Simulation summary

formula	space group	system	theory	remark	volume [Å³/atom]	experimental value
Ti2NbCu6	P6/mmm	-	PET-MAD-S 1.6 (machine-learned potential)	-	13.2	-
LiVSe₂	#160	+0.75% (0001) biaxial strain	r2SCAN meta-GGA	-	17.1	-
La4Pt3Zn	Pmm2	-	DFT (PBEsol)	-	24.8	-
Al2TaC2	C2/c	-	PET-OMat-S (machine-learned potential)	-	11.9	-
Sc₆GeTe₃Se₂	#12	-	DFT (PBEsol)	-	22.1	-
TiFe₆Ge₄Si₂	#191	-	r2SCAN meta-GGA	doubtful: this method may have relaxed the cell to another structure than the given one	13.1	-
WCo4Cu	F-43m	-	EAM (force field)	-	12.3	-
RbAg2AuS2	C2/m	C2/m order with 33% unlike pairs	r2SCAN meta-GGA	-	28.4	-
Ta₄CoW₅	#123	-	r2SCAN meta-GGA	-	16.2	-
Ni2In-type Mn₂Sn	-	ferromagnetic	DFT (PBEsol)	-	15.2	Mn2Sn (P63/mmc): volume 15.23 Å³/atom (diffraction)
carbon dioxide (CO₂)	#60	-	HSE06+D3	doubtful: two programs disagree under rVV10	15.7	CO2 (Pa-3): volume 14.82 Å³/atom (150 K, diffraction)
CrCo₄Ga₃	#123	pressure: 4 GPa	DFT-LDA	-	10.8	-
RuCuC₅N₆O	#107	-	HSE06 hybrid DFT	-	21.4	-
Ta6CrOsRu4	Immm	-	PET-OMat-S (machine-learned potential)	-	15.8	-
SrBa₃Ti₄O₁₂	#38	-	MACE-MPA-0+D3(BJ) (machine-learned potential)	-	12.8	-
Fe₅CoNi	#160	-	r2SCAN meta-GGA	doubtful	11.7	-
Rb₂LiMnH₆	#164	-	PET-OMat-S (machine-learned potential)	-	15.1	-
Ta5Nb	P-3m1	-1.5% uniaxial strain along [0001]	r2SCAN meta-GGA	-	18.0	-
C₃H₈ClNO₄	#14	pressure: 3 GPa	SevenNet-l3i5+D3(BJ) (machine-learned potential)	-	7.9	C3H8ClNO4 (P21/c) at ambient pressure: volume 9.71 Å³/atom (293 K, diffraction)
V₄RhPt	#216	-	r2SCAN meta-GGA	-	13.4	-
TiIrSi	#62	pressure: 15 GPa	r2SCAN meta-GGA	-	13.7	-
TiTaRe₂Mo₂	#44	pressure: 5 GPa	PET-OMAD-S (machine-learned potential)	-	15.9	-
selenium monosulfide (SeS)	#1	-	r2SCAN+D3(BJ)	doubtful: it relaxed to a cell whose proportions differ from the given one's by over 8%	25.9	-
UCoGa5	P4/mmm	-	PET-OMat-S (machine-learned potential)	-	17.4	volume 17.24 Å³/atom (diffraction)